First-principles data

| formula | symmetry | system | theory | average volume per atom [Å³/atom] | measured |
|---|---|---|---|---|---|
| H2MnO2 | C2/m | -1% (001) biaxial strain | rev-vdW-DF2 | 8.7 | unstrained H2MnO2 (P-3m1): volume 8.20 Å³/atom (300 K, diffraction) |
| NaSr2Fe2N3 | C2/c | uniaxially strained by -3% along [100] | r2SCAN | 16.2 | - |